DFT results

| crystal | space group | system | functional | calculated band gap [eV] | lab value |
|---|---|---|---|---|---|
| orthorhombic ZrHf4C2N3 | Imm2 | +1% biaxial strain parallel to (001) | PBE+SOC | 0.00 | - |
| TiNbSi2 | P4/mmm | - | DFT-PBEsol | 0.00 | - |
| YSc | P-6m2 | +0.75% uniaxial strain along [0001] | DFT-PBEsol | 0.00 | - |
| InGaSe2 | R3m | +2% biaxial strain in the (0001) plane | r2SCAN+D3(BJ) | 0.35 | - |
| CdI2 | - | isolated sheet, strained -1% along both in-plane axes | DFT (LDA) | 2.35 | - |
| trigonal CdBeNCl | P3m1 | at a pressure of 10 GPa | HSE06@PBE | 1.63 | - |
| rhombohedral Al3GaO6 | R3 | - | GW (G₀W₀@PBE) | 7.00 | Al3GaO6 (alloy, R-3c): band gap = 7.88 eV (film, XPS energy-loss onset) |
| rhombohedral SnSc2SrO6 | R32 | at a pressure of 12 GPa | r2SCANh | 2.61 | - |
| orthorhombic SiGe | Imm2 | - | DFT-HSE06 | 0.99 | Si0.5Ge0.5 (alloy, amorphous): optical gap = 1.43 eV (film, hydrogenated a-Si,Ge:H, about 50 at.% Ge, magnetron sputtered, Tauc plot) |
| SrAl2Si2 | P-3m1 | at 3 GPa | DFT-PBE | 0.00 | - |
| tetragonal NbLaSe4 | I4_1/a | - | HSE06@PBE | 1.79 | - |
| orthorhombic Al8Co3Ru5 | Pmmm | applied [010]–[001] shear of +2.25% | DFT-PBEsol | 0.00 | - |
| trigonal AlScN2 | P3m1 | - | DFT-HSE06 | 4.53 | - |
| B2 AlNi | Pm-3m | -1.6% strain applied along the [001] axis | DFT-PBE | 0.00 | unstrained AlNi (CsCl structure, Pm-3m): band gap = 0 eV (metallic, no gap) |
| Mg3Cd4SeTe6 | Cm | -2% biaxial strain in the (001) plane | PBEsol+D3 | 1.39 | - |
| CdBr2 | - | isolated sheet | DFT-PBE | 3.22 | - |